DFT results

| Formula | Symmetry | Case | Functional | Result | experiment |
|---|---|---|---|---|---|
| CuInTe2 | I-42d | at 1.5 GPa | GGA-PBEsol | lattice constant a 6.127 Å; lattice parameter c 12.28 Å; ρ_calc 6.249 g cm⁻³; ⟨dNN⟩ 2.595 Å; shortest bond length from Cu to its first coordination sphere 2.530 Å; maximum first-shell bond length around copper 2.530 Å | CuInTe2 (I-42d) at ambient pressure: a = 6.179, c = 12.36 Å; CuInTe2 (chalcopyrite, I-42d) at ambient pressure: density = 6.1 g/cm³ |
| B2NAs | P-4m2, #115 | (001) biaxial strain, ε = -2% | r²SCAN | lattice constant a 2.931 Å; lattice parameter c 4.317 Å; ρ_calc 4.949 g cm⁻³; ⟨dNN⟩ 1.762 Å; shortest bond length from As to its first coordination sphere 1.966 Å; maximum first-shell bond length around arsenic 1.966 Å | - |
| L10 titanium aluminide | - | - | GGA-PBEsol | lattice constant a 2.798 Å; lattice parameter c 4.031 Å; ρ_calc 3.939 g cm⁻³; ⟨dNN⟩ 2.798 Å; shortest bond length from Ti to its first coordination sphere 2.798 Å; maximum first-shell bond length around titanium 2.824 Å | TiAl (tetragonal P4/mmm): a = 2.826, c = 4.074 Å (phase in multiphase Dy-doped Ti-Al alloy, XRD Rietveld refinement); TiAl (γ, P4/mmm): density = 3.83 g/cm³ |
| cubic sodium sulphide | - | at 3 GPa | GGA-PBEsol | lattice constant a 6.328 Å; ρ_calc 2.045 g cm⁻³; ⟨dNN⟩ 2.740 Å; shortest bond length from S to its first coordination sphere 2.740 Å; maximum first-shell bond length around sulfur 2.740 Å; volume change -8.115 % | Na2S (cubic, Fm-3m) at ambient pressure: density = 1.856 g/cm³ (287 K); Na2S (fluorite, Fm-3m) at ambient pressure: a = 6.53 Å (X-ray diffraction) |
| ordered Ga0.5Al0.5P0.5Sb0.5 | P3m1, #156 | - | GGA-PBEsol | lattice constant a 4.077 Å; lattice parameter c 6.745 Å; ρ_calc 4.267 g cm⁻³; ⟨dNN⟩ 2.439 Å | - |
| calcium cyanamide (CaCN2) | R-3m, #166 | (0001) biaxial strain, ε = +0.75% | GGA-PBEsol | lattice constant a 3.684 Å; lattice parameter c 14.71 Å; ρ_calc 2.308 g cm⁻³; ⟨dNN⟩ 1.539 Å; shortest bond length from C to its first coordination sphere 1.235 Å; maximum first-shell bond length around carbon 1.235 Å | unstrained CaCN2 (CsCl2I type, R-3m): a = 3.67, c = 14.85 Å; unstrained CaCN2 (trigonal, R-3m): density = 2.29 g/cm³ (293 K) |
| ScAlN2 | P4/nmm | +2.4% biaxial strain in the (001) plane | r²SCAN | lattice constant a 3.155 Å; lattice parameter c 8.317 Å; ρ_calc 4.009 g cm⁻³; ⟨dNN⟩ 1.979 Å; shortest bond length from Sc to its first coordination sphere 2.103 Å; maximum first-shell bond length around scandium 2.303 Å | - |
| tetragonal cesium superoxide | - | (110) biaxial strain, ε = +1% | r²SCAN | lattice constant a 4.385 Å; lattice parameter c 7.313 Å; ρ_calc 3.896 g cm⁻³; ⟨dNN⟩ 1.883 Å; shortest bond length from O to its first coordination sphere 1.329 Å; maximum first-shell bond length around oxygen 1.329 Å | unstrained CsO2 (I4/mmm): a = 4.477, c = 7.35 Å (293 K, diffraction); unstrained CsO2 (tetragonal, I4/mmm): density = 3.8 g/cm³ |